Calculated properties

## lead diselenide (PbSe2) (No. 205), Bi-on-Se substitution (BiSe), 1-in-16 replacement
DFT (r2SCAN) results
calculated widest gap near the Fermi level: 0.438 eV
calculated gap between filled and empty levels: 0.000 eV

## Pd2SSeTe2 (No. 4), neutral S-on-Te antisite defect (STe) (site 1 of 2), supercell size: 24 atoms
hybrid DFT (HSE06) results
calculated widest gap near the Fermi level: 0.630 eV
calculated gap between filled and empty levels: 0.630 eV

## La2HfO5 (Cmcm), neutral H interstitial, 48-atom cell
hybrid DFT (HSE06) results
calculated widest gap near the Fermi level: 4.000 eV
calculated gap between filled and empty levels: 0.674 eV
net spin moment of the cell: 1 μB
largest spin moment on one atom: 0.035 μB

## Ba2O6TiZr (No. 99), Fe-on-Ti substitution (FeTi), 1-in-4 replacement
hybrid DFT (HSE06) results
calculated widest gap near the Fermi level: 2.046 eV
calculated gap between filled and empty levels: 2.046 eV
net spin moment of the cell: 4 μB
largest spin moment on one atom: 3.392 μB
experiment: undoped Ba2O6TiZr (alloy, Pm-3m): band gap = 3.3 eV (diffuse reflectance)

## AuBi5Ca8 (No. 82)
r2SCAN+D3(BJ) results
calculated widest gap near the Fermi level: 0.735 eV
calculated gap between filled and empty levels: 0.735 eV

## chalcopyrite copper indium sulfide (No. 122), I-on-S substitution (IS), 1-in-16 replacement
hybrid DFT (HSE06) results
calculated widest gap near the Fermi level: 0.893 eV
calculated gap between filled and empty levels: 0.000 eV
experiment: undoped CuInS2 (chalcopyrite, I-42d): band gap = 1.55 eV (direct)

## PbTe4Y2 (No. 2)
hybrid DFT (HSE06) results
calculated widest gap near the Fermi level: 1.153 eV
calculated gap between filled and empty levels: 1.153 eV

## GdTaO4 (P2/c), Nb substituting for Ta, 1 in 4
hybrid DFT (HSE06) results
calculated widest gap near the Fermi level: 5.247 eV
calculated gap between filled and empty levels: 5.247 eV
net spin moment of the cell: 28 μB
largest spin moment on one atom: 6.937 μB